Computed values

KTa(PO4)2 in R-3 was studied in r2SCAN, where its density equals 3.84 g/cm³, its energy above competing phases equals 8 meV/atom and its cohesive energy equals 5.85 eV/atom. WCoSi in Cmcm was studied in r2SCAN, where its shear modulus equals 183 GPa and its Young's modulus equals 459 GPa. Ba$_4$Cd$_3$O$_4$S$_3$ in R3m was studied in r2SCAN, where its density equals 5.12 g/cm³, its energy above competing phases equals 12 meV/atom and its cohesive energy equals 4.26 eV/atom. Cu$_3$MoO$_6$ in P1 was studied in HSE06, where its computed band gap equals 2.8 eV. ZrTeS in P3m1 was studied in r²SCAN+D4, where its formation energy equals -1.4 eV/atom. Within r2SCAN, MnP-type FeS in Pnma is found to have a net magnetic moment of 0.0 μB/atom. La2CuBr in R-3m was studied in r2SCAN, where its formation energy equals -0.8 eV/atom. Within r²SCAN+rVV10, Gd(OH)$_2$Cl in P4mm is found to have a density of 4.33 g/cm³, an energy above competing phases of 239 meV/atom and a cohesive energy of 4.75 eV/atom. Within r2SCAN, NbReOs$_2$ in Cmcm is found to have a formation energy of 0.0 eV/atom. CaBeSi in P6$_3$/mmc was studied in r2SCAN, where its shear modulus equals 57.6 GPa and its Young's modulus equals 134 GPa. Within r²SCANh, Tl$_2$TiGe$_3$O$_9$ in P6$_3$/m is found to have a computed least direct gap of 3.92 eV, a computed band gap with spin-orbit coupling of 3.84 eV, a density of 6.23 g/cm³ and an energy above competing phases of 2 meV/atom. MnCuP in P4222 was studied in HSE06, where its largest atomic moment equals 4.09 μB and its magnetisation equals 0.00 T. Within r²SCAN+rVV10, Tl$_2$PtS$_2$ in Pnma is found to have a net magnetic moment of 0.0 μB/atom. Experiment gives Fe2O3 (R-3c) a cohesive energy of 2404.3 kJ/mol (298 K). Experiment gives Fe2O3 (α (hematite), R-3c) a density of 5.26 g/cm³. Fe$_2$O$_3$ in C2/m was studied in PBE, where its density equals 4.84 g/cm³, its energy above competing phases equals 14 meV/atom and its cohesive energy equals 5.11 eV/atom. RbMnBr$_3$ in P6$_3$/mmc was studied in r²SCAN+U, where its lead of parallel spins with both orders on one structure equals -22.5 meV per magnetic atom, its change of the lead of parallel spins for each 1% more volume equals 0.92 meV per magnetic atom, its size of the moments with parallel spins over that in the opposed order equals 1.00 and its excess volume of parallel spins over the opposed order equals 0.58 %. Within r²SCAN+rVV10, Sn$_2$SeS$_3$ in Pm is found to have a density of 4.77 g/cm³, an energy above competing phases of 7 meV/atom and a cohesive energy of 3.64 eV/atom. Within r²SCAN+U+rVV10, MnTiBr5 in C2/m is found to have a largest atomic moment of 4.53 μB, a magnetisation of 0.00 T and a lead of parallel spins over the best other order of -3 meV per magnetic atom. NaSr$_2$NI$_2$ in P$\bar{3}$m1 was studied in r2SCAN, where its volume equals 29 Å³/atom. ZrBrCl in P2$_1$/m was studied in HSEsol, where its computed least direct gap equals 0.89 eV, its density equals 4.53 g/cm³ and its energy above competing phases equals 57 meV/atom. Within HSEsol, Ba2CaTeO6 in Fm-3m is found to have a computed band gap of 5.5 eV. Within HSE06, PdPtF$_6$ in R$\bar{3}$ is found to have a band gap by HSE06 of 3.16 eV. Cs$_2$InCl$_5$ in Pnma was studied in r²SCAN+rVV10, where its volume equals 31 Å³/atom. Within r2SCAN, RbIF$_4$ in I4/mcm is found to have a formation energy of -2.0 eV/atom. In experiments on CePtSi2 (CeNiGe2-type orthorhombic, Cmcm), the ordered moment is 0.45 μB (powder, for Ce, 0.3 K, neutron diffraction). Within r2SCAN, CePtSi$_2$ in P4/nmm is found to have a largest atomic moment of 0.79 μB, a magnetisation of 0.00 T, a size of the spin polarisation at Fermi level of 0.0 % and a lead of parallel spins over the best other order of -30 meV per magnetic atom.